Calculated properties

Q: What does PBEsol+U give for CrCuS2 in R3m?
A: The largest local magnetic moment (spin contribution) is 3.114 μ_B.
In experiments on it, the ordered moment is 2.37 μB (for Cr, by neutron diffraction).

Task: estimate the PBE+D3 result for an atomically thin sheet of ordered Mg0.5Zn0.5Cl2 in C2/m (1L).
Answer: enthalpy of formation -1.51 eV per atom

Task: estimate the r2SCAN meta-GGA result for Se substituting for P in Al3PAsSb in P3m1 (1 in 4) (remark: doubtful).
Answer: total spin magnetic moment of the cell 0.332 μ_B and largest local magnetic moment (spin contribution) 0.012 μ_B

Q: What does r2SCAN meta-GGA give for a neutral vacancy on the nitrogen sublattice (VN) (next to 5 Ti and 1 Zr) in Ti2ZrN3 in I4/mmm (periodic cell with 30 atoms)?
A: The average displacement of first-nearest-neighbor atoms away from the defect site is 0.096 Å and the maximum atomic displacement in the host lattice is 0.114 Å.

Q: What does DFT (PBEsol) give for a neutral Si vacancy in alpha-cristobalite SiO2 in P41212 (24-atom cell, Si-rich) (remark: doubtful)?
A: The formation energy is 15.69 eV.

Q: What does PET-OMat-S (machine-learned potential) give for the (010) surface of MgSb2 in P21/m (10.1 Å film)?
A: The specific surface energy is 0.32 J/m².

Task: estimate the DFT-LDA result for the (111) face of PtAg3 in Pm-3m (slab thickness = 4.6 Å).
Answer: specific surface energy 1.56 J/m²

Task: estimate the DFT (PBE) result for the (010) surface of Au2O3 in Fdd2 (6.4 Å film) (remark: doubtful: it includes the strain energy of another functional's geometry).
Answer: specific surface energy 1.10 J/m²

Task: estimate the PBE+rVV10L result for the (010) surface of WMo in Cmmm (4.5 Å film) (remark: doubtful: it includes the strain energy of another functional's geometry).
Answer: specific surface energy 3.28 J/m²

Task: estimate the DFT (PBEsol) result for C1b PtMnSb.
Answer: density of states within about 0.4 eV of the Fermi energy 0.292 states/eV per atom and largest local magnetic moment (spin contribution) 3.795 μ_B
In experiments on it, the ordered moment is 4.02 μB (for Mn, XMCD sum rules).

Q: What does HSE06 hybrid DFT give for ordered Ge0.75Si0.25 in P3m1?
A: The calculated largest E_g near the Fermi energy is 0.708 eV and the calculated E_LUMO − E_HOMO is 0.708 eV.

Q: What does PBE+D3 give for the (11-20) face of ordered In0.2Ga0.4Al0.4Sb in R3m (slab thickness = 6.7 Å) (remark: doubtful: it includes the strain energy of another functional's geometry)?
A: The specific surface energy is 0.65 J/m².

Q: What does rev-vdW-DF2 give for Hf3SeS5 in P31m?
A: The enthalpy of formation is -1.74 eV per atom.

Task: estimate the PBE+D3(BJ) result for a sheet of VAsO5 in P-1 (1 layer).
Answer: average distance from each atom to its closest neighbor 1.678 Å, thickness excluding van der Waals radii 4.425 Å, unit-cell edge length a 6.041 Å and unit cell dimension b 6.323 Å

Task: estimate the PET-OMat-S (machine-learned potential) result for the (11-20) face of CuPt-ordered In0.5Ga0.5Sb (slab thickness = 6.6 Å).
Answer: specific surface energy 0.38 J/m²

Task: estimate the HSE06 hybrid DFT result for a neutral Al interstitial in InGaAlP3 in P3m1 (24-atom cell) (remark: doubtful).
Answer: total spin magnetic moment of the cell 0.500 μ_B and largest local magnetic moment (spin contribution) 0.023 μ_B

Q: What does DFT (PBEsol) give for Ag in R-3m?
A: The volume per atom is 16.6 Å3/atom.
In experiments on Ag (Fm-3m), the volume is 16.87 Å³/atom (diffraction).

Task: estimate the r2SCAN meta-GGA result for Co3S4 in Fd-3m.
Answer: density of states within about 0.4 eV of the Fermi energy 0.648 states/eV per atom

Q: What does r2SCAN meta-GGA give for a (110) film of FeRh (about 8 Å thick, with Ti for the outermost Fe)?
A: The vacuum work function is 4.61 eV.

Q: What does DFT (PBE) give for NbSi3C4 in P3m1?
A: The unit-cell edge length a is 3.145 Å and the c lattice constant is 10.67 Å.

Task: estimate the r2SCAN meta-GGA result for a neutral vacancy on the germanium sublattice (VGe) in Si2GeN4 in P2_1/m (28-atom supercell, elemental reference states).
Answer: formation energy 9.20 eV

Q: What does CHGNet 0.3.0 (machine-learned potential) give for the (11-20) face of ordered Ga0.5Al0.5N in R3m (slab thickness = 7.8 Å)?
A: The specific surface energy is 1.33 J/m².

Task: estimate the DFT (PBE) result for a slab model of the (11-20) surface of ordered InP0.5Sb0.5 (thickness t ≈ 8 Å (ordered-cell indices), N substitution at the outermost P sites) (remark: doubtful).
Answer: vacuum work function 4.28 eV

Task: estimate the r2SCAN meta-GGA result for Co3Zn2O8 in P63mc.
Answer: largest local magnetic moment (spin contribution) 0.682 μ_B